LaB6 (lanthanum hexaboride) [Pm-3m] was studied in vdW-DF3-opt2, where its isotropic shear modulus equals 133 GPa, its isotropic Young's modulus equals 320 GPa, its isotropic Poisson's ratio equals 0.202, its elastic constant C11 equals 480 GPa, its elastic constant C12 equals 28.2 GPa and its elastic constant C13 equals 28.2 GPa. Experimentally, it has a Young's modulus of 479 GPa (298 K), a Poisson's ratio of 0.2, a C11 of 474 GPa (single crystal, 200 K, ultrasonic) and a C12 of 18 GPa (single crystal, 200 K, ultrasonic).
Within BLYP, Ag2WO4 [Pnn2] (remark: without LO-TO splitting) is found to have a highest zone-center phonon of 845 cm-1. In the lab, Ag2WO4 (Fd-3m) shows a highest zone-centre phonon of 912 cm⁻¹ (powder, micro-Raman).
BiTeI [P3m1] was studied in PBE, where its volume equals 42.9 Å³/atom.
Ba (elemental barium) [Im-3m] was studied in optB86b-vdW, where its elastic constant C33 equals 12.9 GPa, its elastic constant C44 equals 11.1 GPa and its elastic constant C66 equals 11.1 GPa. Experiment gives Ba (Im-3m) a C44 of 9.5 GPa (single crystal).